DFT results

When cubic Rb2HfF6 [Fm-3m] is calculated with rSCAN, the calculated VBM–CBM gap is 7.88 eV.

When HgNi [Pm-3m] (-2.25% biaxial strain in the (001) plane) is calculated with PBEsol (remark: without LO-TO splitting), the highest optical phonon frequency at Γ is 195 cm⁻¹.

When tetragonal TiRhAl6 [P4/mmm] is calculated with rMS-RPBEl, the cell volume per atom is 15.2 Å³ per atom.

When monoclinic Ba4PI2Br3 [Cm] is calculated with PET-OMat-S (machine-learned potential), the θ_D from the mean sound velocity is 123.2 K.

When hexagonal LaScZn4 [P6/mmm] is calculated with SOGGA11, the min. optical phonon freq. at Γ (imag. as negative) is 108.5 cm⁻¹.

When tetragonal Pb3SnSeTe3 [P4/mmm] is calculated with HSE06, the ΔH_f is -0.44 eV atom⁻¹.

When orthorhombic Ti2TaAl5 [Pmmm] is calculated with MACE-MPA-0 (machine-learned potential), the cell volume per atom is 16.0 Å³ per atom.

When trigonal TaReS2Se2 [P3m1] is calculated with r2SCAN+rVV10, the cell volume per atom is 20.0 Å³ per atom.

We ran MVS on PdSi2 [Fm-3m] (on the lattice of PdAl2) and found that its density of states within about 0.2 eV of the Fermi energy is 0.293 states/eV per atom and its mean magnitude of the group velocity on the Fermi surface is 8.410 10⁵ m/s.

When Ga4AlSb3As2 [Imm2] is calculated with PBEsol, the min. optical phonon freq. at Γ (imag. as negative) is 47.55 cm⁻¹.

We ran PBEsol on cubic RhBiSe [P213] (with the lattice vectors of RhSbSe) and found that its calculated VBM–CBM gap is 0.33 eV.

When rhombohedral ordered CdSe0.6Te0.4 [R3m] is calculated with bond-order (force field) (remark: without LO-TO splitting), the highest optical phonon frequency at Γ is 217 cm⁻¹.

We ran r2SCAN on rhombohedral ordered In1.5Al0.5Te3 [R3] and found that its mass per unit volume is 6.043 g/cc, its ⟨d_NN⟩ is 2.848 Å, its length of lattice vector a is 7.373 Å, its lattice constant c is 19.91 Å and its mean distance between the tellurium site and the 4 closest atoms is 2.953 Å.

When rhombohedral ordered Cd0.2Zn0.8Se [R3m] ((0001) biaxial strain, ε_∥ = -2.25%, ε_⊥ = 0) is calculated with revM11 (remark: doubtful: the k-mesh, or the interpolation on it, may be too coarse), the calculated direct band gap is 7.817 eV. As measured, Cd0.2Zn0.8Se (alloy, zincblende, F-43m) has a band gap of 2.37 eV (film, 300 K, spectroscopic ellipsometry).

When trigonal ordered Pb2CdSe2.5Te0.5 [P-3m1] ((0001) biaxial strain, ε_∥ = +1.5%, ε_⊥ = 0) is calculated with r2SCAN (remark: without LO-TO splitting), the highest optical phonon frequency at Γ is 148 cm⁻¹.

When tetragonal B2NAs [I-42d] (with the lattice vectors of B2NP) is calculated with HSE06, the calculated VBM–CBM gap is 3.13 eV.